First-principles data

Crystal	Space group	System	Theory	Cell volume per atom [Å3/atom]	lab value
Tl-2212 (Ba₂CaCu₂Tl₂O₈)	-	uniaxial strain ∥ [100]: +0.8%	PBEsol	14.5	unstrained Ba2CaCu2Tl2O8 (I4/mmm): volume 14.52 Å³/atom (diffraction)
Ni5Al6	Immm	-	LDA	12.1	-
Nb₅Te₂	I4/mmm	-	r2SCAN+D3(BJ)	20.8	-
Co₅Pd₂	Immm	ferromagnetic order	PBEsol	11.7	-
CePtSi	I4₁md	at a pressure of 1.5 GPa	PBEsol	20.0	-
Ga₄As₃Bi	Amm2	Imm2 site ordering	GFN1-xTB (tight binding)	27.4	-
TaPd	P4/nmm	-	LDA+SOC	15.7	-
NbMo₂SiC₄	P3m1	P3m1 configuration, 10% heteroatomic pairs	PBEsol	12.3	-
CeRu₂As₂	I4/mmm	biaxially strained by +1% in the (001) plane	PBEsol	17.7	-
C2H6IBi	Pbca	-	rVV10	15.0	-
AuGaSe2	P42/m	-	HSE06	33.9	-
CdZnSiO₄	P2/m	-	MACE-MPA-0 (machine-learned potential)	10.4	-
BaCu₃O₄	Cmmm	-	PET-OMat-S (machine-learned potential)	15.5	volume 14.80 Å³/atom (diffraction)
C5FeO5	C2/c	at 4 GPa	rVV10	12.7	C5FeO5 (C2/c) at ambient pressure: volume 16.01 Å³/atom (diffraction)
Mo3W3Sn2	R-3	-	HSE12	16.3	-
GeBi₂Se₂Te₂	R-3m	-	rSCAN	28.9	-
Ta2GaC MAX phase	P63/mmc	-	r2SCAN	14.2	-
Ir₃Pt₂Ni	C2/m	-	r2SCAN	14.0	-
TaPtSe2Te2	P-3m1	-	vdW-DF-C09	23.8	-
HfZr6In	Amm2	-	PBEsol	21.9	-
Fe₇Ni₂	P-3m1	-	rVV10	11.8	-
Sr₂Ta₂O₇	Cmcm	-	MACE-MPA-0+D3(BJ) (machine-learned potential)	14.2	Sr2Ta2O7 (Cmc21): volume 13.84 Å³/atom (diffraction)
La₂SnBr₂	R-3m	-	HSE06+D3	36.2	-
CeCoSi	P4/nmm	uniaxial strain ∥ [001]: -0.75%	CHGNet 0.3.0 (machine-learned potential)	18.0	-
V₂Sn	I4/mmm	biaxially strained by +4.5% in the (001) plane	PBEsol	16.1	-
Sb2O2Se	Immm	-	MACE-MPA-0 (machine-learned potential)	21.3	-
Na₄AuH₃	Fmmm	-	PBEsol	17.6	-
CdZnO2	P3m1	-0.5% uniaxial strain along [1-100]	PBEsol+D3	13.8	-
BaVO3	Pm-3m	-	LDA+U	11.9	-
MnCoPtAl	F-43m	-0.5% biaxial strain in the (110) plane	PBEsol	12.8	-
ZnInGaSnN₄	Pm	-	r2SCAN	13.5	-
Ti₈Al₄CN₃	P-3m1	uniaxial strain ∥ [1-100]: -2%	r2SCAN	13.1	-